Simulation summary

formula & symmetry & case & lab value & functional & remark & result \\
\hline
SmB3O6 & C2/c & gap: HSE06, wavelength: 589, thickness: 500 & - & r2SCAN with independent particles and HSE06's gap, at 589 nm & 4f levels left out & index of refraction at λ = 589 nm (if hν is below the direct bandgap) 1.746; optical birefringence at λ = 589 nm (provided ħω is below the direct bandgap) 0.069 \\
chalcopyrite-type ZnGeP₂ & - & - & density 4.162 g/cm³ (single crystal) & DFT (r2SCAN) & - & mass per unit volume 4.17 g cm⁻³; formation energy with respect to competing phases -40 meV atom⁻¹ \\
Cu₂InGaS₄ & I-42m & - & - & r2SCANh & - & high-frequency dielectric constant ε_∞ 6.82; minimum optical phonon frequency at q = 0 75 cm^-1; highest Γ-point phonon frequency including LO–TO splitting 373 cm^-1 \\
Tl₂Pt₃SnS₆ & P-3m1 & - & - & DFT (r2SCAN) & - & formation energy -0.60 eV/atom \\
Rb₂SnO₃ & Cmcm & - & - & HSEsol & - & calculated smallest direct gap 4.02 eV; calculated energy gap including spin-orbit interaction 4.02 eV; mass per unit volume 5.03 g cm⁻³; formation energy with respect to competing phases -35 meV atom⁻¹ \\
(100) antiperovskite Y₃SnC surface & - & - & - & DFT (r2SCAN) & - & specific surface energy 1.06 J m-2 \\
wurtzite CdS & P63mc & - & band gap 2.42 eV (wurtzite, at Γ) & DD-RSH-CAM with spin-orbit coupling & - & calculated band-gap energy 2.76 eV \\
La₃GaTe₂ & C2/m & - & - & hybrid DFT (HSE06) & - & mass per unit volume 6.17 g cm⁻³; formation energy with respect to competing phases 29 meV atom⁻¹ \\
FeIn₃ & P4₂/mnm & - & - & DFT (r2SCAN) & - & maximum local magnetic moment 2.36 μB; magnetisation μ_0M 0.27 T; absolute DOS spin polarization at E_F 84 %; energetic preference for ferromagnetism over the lowest-lying alternative ordering 26 meV per magnetic atom \\
CaAuSn & Imm2 & - & - & DFT (r2SCAN) & - & mass per unit volume 8.19 g cm⁻³; formation energy with respect to competing phases 7 meV atom⁻¹; cohesive energy (E_coh) 3.70 eV/atom; DOS at E_F 0.33 per eV per atom \\
Er₃Ni₂Ga₄ & P-6 & - & - & DFT (r2SCAN) & 4f moments left out & magnetization M 0.00 μB per atom \\
Ca₃AgZn & P2₁/m & - & - & DFT (r2SCAN) & - & formation energy -0.23 eV/atom \\
stannite-type Cu₂CdSiTe₄ & - & - & - & r2SCAN's bands fitted to HSE06's (with spin-orbit coupling) & - & electronic band gap used (HSE06 hybrid functional, spin-orbit effects included) 1.10 eV \\
Ba₄Ti₃O₁₀ & I4/mmm & - & - & DFT (r2SCAN) & - & magnetization M 0.00 μB per atom \\
Ga₄GeSb₂Te & I-4 & - & - & G0W0@r2SCAN (with r2SCAN's spin-orbit coupling added) & - & calculated direct QP gap (G₀W₀+SOC) 0.80 eV; calculated difference between the direct and fundamental band gaps (G0W0+SOC) 0.00 eV \\
(0001) CdI2-type HfTe₂ surface & - & - & - & DFT (r2SCAN) & - & work function Φ 4.81 eV \\
AgZn₂GaSe₄ & I-42m & - & - & DFT (r2SCAN) & - & r2SCAN phonon thermal conductivity in the a direction at room temperature from Boltzmann transport theory 3.14 W/mK; component of the lattice thermal conductivity tensor along b at room temperature (DFT-r2SCAN, BTE) 3.14 W/mK; c-axis phonon thermal conductivity κ_ph at room temperature (Boltzmann transport equation, r²SCAN meta-GGA) 3.05 W/mK; phonon mean-free-path at a normalised accumulated thermal conductivity of 0.5 at room temperature (Peierls–Boltzmann equation, r²SCAN) 71.0 nm; directionally averaged lattice thermal conductivity κ_l at room temperature for a monoisotopic composition (Peierls–Boltzmann equation, r2SCAN) 3.15 W/mK; Γ_4ph/Γ_total of heat-carrying phonons at room temperature (r2SCAN, BTE) 21.0 % \\
LiAcBi & P4/nmm & - & - & r2SCAN+rVV10 & - & cell volume per atom 29.6 Å³ per atom \\
BiCuPdSe3 & P212121 & - & volume 22.66 Å³/atom (diffraction) & DFT (r2SCAN) & - & cell volume per atom 23.1 Å³ per atom \\
AlSiO₃ & P-31m & - & - & r2SCAN0 & - & calculated band-gap energy 7.90 eV \\
Mn4FeGe & C2/m & - & - & DFT (r2SCAN) & - & shear modulus 43 GPa; elastic modulus 112 GPa \\
ε-In₂S₃ & - & - & - & strained cells' stresses (r2SCAN+rVV10) & - & longitudinal elastic modulus (AMSET input) 124 GPa \\
rock-salt BaTe & Fm-3m & - & formation enthalpy -266 kJ/mol (NaCl type (B1), 298 K) & r2SCANh & - & formation energy -2.19 eV/atom \\
Ba₄BiS₂ & Cmcm & - & - & r2SCAN, intrinsic part, bands filled at 300 K & without its moments & σ_SH (r2SCAN, spin ∥ spin current) 9 ħ/e S/cm; σ_SH (r2SCAN) 0 ħ/e S/cm \\
SrGeF₆ & R-3 & - & - & the Bethe-Salpeter equation for an X-ray absorption spectrum (on r2SCAN's bands) & - & Bethe–Salpeter F 1s photoabsorption cross section at the lowest-energy peak 1.45 Mb \\
LaGaSe₂ & R-3m & - & - & hybrid DFT (HSE06) & - & calculated band-gap energy 1.55 eV \\
SrRuO₄ & I4₁/a & - & - & the spin-polarised Bethe-Salpeter equation (on G0W0's levels from HSE06) & - & lowest d–d excitation energy from the Bethe–Salpeter equation 1.40 eV \\
LiRhTe2 & P-3m1 & - & - & r2SCAN, intrinsic part, bands filled at 300 K & - & σ_SH (r2SCAN, spin ∥ spin current) 38 ħ/e S/cm; σ_SH (r2SCAN) 36 ħ/e S/cm \\
Zr₆Ru₇Ga₁₆ & Fm-3m & - & - & DFT (r2SCAN) & - & cell volume per atom 16.1 Å³ per atom \\
MgZr₄N₅ & I4/m & - & - & r2SCAN with the coupling to phonons & - & γ (r2SCAN, with SOC correction if any) 6.92 mJ/(mol K²) \\
Sc₅Pd₄Si₆ & Immm & - & - & phonons alone in PBEsol, at 300 K & - & electron mean free path λ (300 K) 7.5 nm \\
spinel Lu₂MnSe₄ & - & - & - & DFT (r2SCAN) & - & maximum local magnetic moment 4.35 μB; magnetisation μ_0M 0.00 T; energetic preference for ferromagnetism over the lowest-lying alternative ordering -5 meV per magnetic atom \\